Computed values

formula	space group	system	method	calculated direct gap E_g,dir [eV]	experiment
rhombohedral InSbSe₂Te	R3m	-	HSE03	1.101	-
tetragonal ordered In₀.₅Sc₀.₅N	P-4m2	-	PW91	1.996	-
orthorhombic ordered Hf₀.₂₅Ti₀.₇₅O₂	C222	+3% biaxial strain parallel to (100)	GW (G₀W₀@PBEsol)	3.921	-
orthorhombic ordered Hf₀.₂₅Zr₀.₂₅Ti₀.₅S₂	Cmm2	+2% biaxial strain parallel to (001)	PBEsol	0.226	-
SnSi2O6	C2	-1.2% biaxial strain in the (010) plane	LDA	3.304	-
orthorhombic silica	Fddd	-	r²SCAN	6.308	SiO2 (P42/mnm): optical gap 8.75 eV (single crystal, 290 K, optical absorption threshold)
orthorhombic ordered SrZr₀.₅Ti₀.₅O₃	Pmm2	at a pressure of 2 GPa	PBEsol	2.822	-
W2Mo2SSe7	Pm	-	HSE06@PBE	1.696	-